Calculated properties

According to RPBE//rev-vdW-DF2, orthorhombic Ta$_5$B$_6$ (space group Cmmm, orthorhombic) (remark: not checked against measurements) has a ΔH$_f$ of -0.78 eV per atom.
In experiments on TaCl4 (C2/m), the formation enthalpy is -705 kJ/mol (monoclinic, 298 K). At the optB88-vdW//rev-vdW-DF2 level, TaCl4 (space group C2/m) (remark: not checked against measurements) shows a ΔH$_f$ of -1.57 eV per atom.
At the RPBE on r2SCAN geometries level, hexagonal Ti$_3$SiC$_2$ (titanium silicon carbide) (space group P6$_3$/mmc, hexagonal) shows a ΔH$_f$ (against diamond) of -0.86 eV per atom.
According to rev-vdW-DF2, rhombohedral ScBr$_3$ (scandium bromide) (space group R$\bar{3}$, rhombohedral) (remark: not checked against measurements; has imaginary modes) has a ΔH$_f$ (from solid Sc and Br₂ gas) of -2.00 eV per atom.
At the r2SCAN+rVV10//rev-vdW-DF2 level, monoclinic PdBr$_2$ (palladium(II) bromide) (space group C2/c, monoclinic) (remark: not checked against measurements; counts from a falsely ferromagnetic state of an element; has imaginary modes) shows a ΔH$_f$ (from solid Pd and Br₂ gas) of -0.59 eV per atom.
According to optB88-vdW//rev-vdW-DF2, monoclinic Cu$_2$P$_7$ (space group C2/m, monoclinic) (remark: not checked against measurements) has a ΔH$_f$ (from solid Cu and black phosphorus) of -0.12 eV per atom.
According to rev-vdW-DF2, monoclinic CuP$_2$ (copper diphosphide) (space group P2$_1$/c, monoclinic) (remark: not checked against measurements) has a ΔH$_f$ (from solid Cu and black phosphorus) of -0.13 eV per atom.
According to PBEsol on r2SCAN geometries, hexagonal MoC (molybdenum monocarbide) (space group P$\bar{6}$m2, hexagonal) has a ΔH$_f$ (against diamond) of -0.23 eV per atom.
According to r2SCAN+rVV10//rev-vdW-DF2, L10 PdZn (space group P4/mmm, tetragonal) (remark: not checked against measurements; counts from a falsely ferromagnetic state of an element) has a ΔH$_f$ of -0.60 eV per atom.
In the lab, Al3Sc (Pm-3m) shows a formation enthalpy of -174 kJ/mol (L12 ordered cubic, 300 K). At the optB88-vdW//rev-vdW-DF2 level, L12 scandium trialuminide (space group Pm$\bar{3}$m, cubic) shows a ΔH$_f$ of -0.49 eV per atom.
When Nb2N (P-31m) is measured, the formation enthalpy is -0.8832 eV/atom (298.15 K, combustion bomb calorimetry). At the optB88-vdW//rev-vdW-DF2 level, beta-diniobium nitride (remark: not checked against measurements) shows a ΔH$_f$ of -1.03 eV per atom.
According to RPBE//rev-vdW-DF2, monoclinic NbBr$_4$ (niobium tetrabromide) (space group C2/m, monoclinic) (remark: not checked against measurements) has a ΔH$_f$ (from solid Nb and Br₂ gas) of -0.87 eV per atom.
According to RPBE//rev-vdW-DF2, monoclinic HfI$_4$ (hafnium tetraiodide) (space group C2/c, monoclinic) (remark: not checked against measurements; has imaginary modes) has a ΔH$_f$ (from solid Hf and I₂ gas) of -0.91 eV per atom.
According to rev-vdW-DF2, tetragonal Co$_2$B (dicobalt boride) (space group I4/mcm, tetragonal) (remark: not checked against measurements) has a ΔH$_f$ of -0.24 eV per atom.
Measurements on Zr3Si (P42/n) find a formation enthalpy of -52 kcal/mol (single crystal, 298.15 K). At the rev-vdW-DF2 level, tetragonal Zr$_3$Si (space group P4$_2$/n, tetragonal) shows a ΔH$_f$ of -0.57 eV per atom.
Experimentally, Pd2Si (P-62m) has a formation enthalpy of -0.828 eV/atom (298 K). At the r2SCAN level, hexagonal Pd$_2$Si (palladium silicide) (space group P$\bar{6}$2m, hexagonal) shows a ΔH$_f$ of -0.69 eV per atom.
According to RPBE//rev-vdW-DF2, hexagonal MoI$_3$ (molybdenum triiodide) (space group P6$_3$/mcm, hexagonal) (remark: not checked against measurements; has imaginary modes; open d shells are described poorly without a U) has a ΔH$_f$ (from solid Mo and I₂ gas) of -0.23 eV per atom.
In the lab, SiC (F-43m) shows a formation enthalpy of -65.3 kJ/mol (β, cubic, 298 K). At the RPBE//rev-vdW-DF2 level, 3C-silicon carbide (remark: not checked against measurements) shows a ΔH$_f$ of -0.18 eV per atom.
According to rev-vdW-DF2, tetragonal Hf$_2$Al (space group I4/mcm, tetragonal) has a ΔH$_f$ of -0.26 eV per atom.
According to r2SCAN+rVV10//rev-vdW-DF2, cubic TiF$_2$ (titanium difluoride) (space group Fm$\bar{3}$m, cubic) (remark: not checked against measurements; open d shells are described poorly without a U) has a ΔH$_f$ of -3.27 eV per atom.
At the r2SCAN+rVV10//rev-vdW-DF2 level, orthorhombic Pd$_5$Al$_3$ (space group Pbam, orthorhombic) (remark: counts from a falsely ferromagnetic state of an element) shows a ΔH$_f$ of -0.85 eV per atom.
In the lab, Ta5Si3 (I4/mcm) shows a formation enthalpy of -76 kcal/mol (298 K). At the RPBE//rev-vdW-DF2 level, α-Ta5Si3 (space group I4/mcm) shows a ΔH$_f$ of -0.60 eV per atom.
According to optB88-vdW//rev-vdW-DF2, C49 HfSi2 (space group Cmcm) has a ΔH$_f$ of -0.47 eV per atom.
In the lab, MoCl4 (phase not stated) shows a formation enthalpy of -477 kJ/mol, or -0.989 eV/atom (298 K). According to r2SCAN+rVV10//rev-vdW-DF2, trigonal MoCl$_4$ (molybdenum tetrachloride) (space group P$\bar{3}$1m, trigonal) (remark: not checked against measurements; has imaginary modes; open d shells are described poorly without a U) has a ΔH$_f$ of -1.11 eV per atom.
According to RPBE on rescaled r2SCAN geometries, cubic Mo$_3$Al (space group Pm$\bar{3}$n, cubic) has a ΔH$_f$ of -0.24 eV per atom.
Measurements on V6O13 (C2/m) find a formation enthalpy of -4420 kJ/mol (298 K). According to RPBE//rev-vdW-DF2, monoclinic V$_6$O$_{13}$ (hexavanadium tridecaoxide) (space group C2/m, monoclinic) (remark: not checked against measurements; open d shells are described poorly without a U) has a ΔH$_f$ of -2.19 eV per atom.
According to r2SCAN, orthorhombic Mo$_2$C (dimolybdenum carbide) (space group Pbcn, orthorhombic) has a ΔH$_f$ (against diamond) of -0.17 eV per atom.
According to RPBE//rev-vdW-DF2, orthorhombic Nb$_2$P (space group Pmma, orthorhombic) (remark: not checked against measurements) has a ΔH$_f$ (from solid Nb and black phosphorus) of -0.85 eV per atom.
According to optB88-vdW//rev-vdW-DF2, rhombohedral Pd$_7$P$_3$ (space group R$\bar{3}$, rhombohedral) (remark: not checked against measurements; counts from a falsely ferromagnetic state of an element) has a ΔH$_f$ (from solid Pd and black phosphorus) of -0.42 eV per atom.
At the r2SCAN+rVV10//rev-vdW-DF2 level, monoclinic VCl$_4$ (vanadium tetrachloride) (space group P2$_1$/c, monoclinic) (remark: not checked against measurements; open d shells are described poorly without a U) shows a ΔH$_f$ of -1.46 eV per atom.
At the optB88-vdW//rev-vdW-DF2 level, τ-Ni$_{23}$B$_6$ (remark: not checked against measurements) shows a ΔH$_f$ of -0.17 eV per atom.
At the RPBE//rev-vdW-DF2 level, O1-cobalt dioxide (space group P$\bar{3}$m1, trigonal) (remark: not checked against measurements; has imaginary modes; open d shells are described poorly without a U) shows a ΔH$_f$ of -0.68 eV per atom.